Computed values

compound, space group, system, method, result, measured
Cd4Te3Se, P-43m, +5.4% shear strain between [001] and [110], mBJ, hole effective mass m_h* harmonically averaged over directions 0.338 m_e, -
Si2GeO6, C2, +0.75% biaxial strain in the (001) plane, revPBE+D3(BJ), average electron effective mass 0.56 m_e, -
CsCl-type LiHg, Pm-3m, -, r2SCAN, DOS near E_F (about ±0.2 eV) 0.290 states/eV per atom; average band velocity magnitude at E_F 12.44 10⁵ m/s; G_Hill 18.24 GPa; E_VRH 46.80 GPa; elastic stiffness coefficient c11 47.96 GPa; elastic stiffness coefficient c12 29.92 GPa, -
Pb2SbNbO6, Amm2, -, r2SCAN, hole effective mass m_h* harmonically averaged over directions 0.393 m_e, -
Li2H2SeO5, P21, -0.8% uniaxial strain along [001], PBEsol, strain-induced change in total energy 0.152 meV per atom; applied uniaxial stress (σ > 0 for tension) -0.297 GPa, -
face-centered cubic Sb, -, -, SevenNet-l3i5 (machine-learned potential), elastic stiffness coefficient c11 49.97 GPa; elastic stiffness coefficient c12 56.61 GPa; elastic stiffness coefficient c44 11.49 GPa, -
GaAl2N3, P3m1, "+2% biaxial strain in the (11-20) plane, other dimensions held", HSE06@PBE, calculated electronic band gap 3.91 eV, "GaAl2N3 (alloy, P63mc): band gap = 4.87 eV (film, optical transmittance and reflectance)"
Mo2S3Te, P3m1, -1.5% biaxial strain in the (0001) plane, PBE+D3(BJ), hole effective mass m_h* harmonically averaged over directions 1.103 m_e; strain-induced change in total energy 7.142 meV per atom; half-trace of the in-plane stress tensor (compression negative) -3.982 GPa, -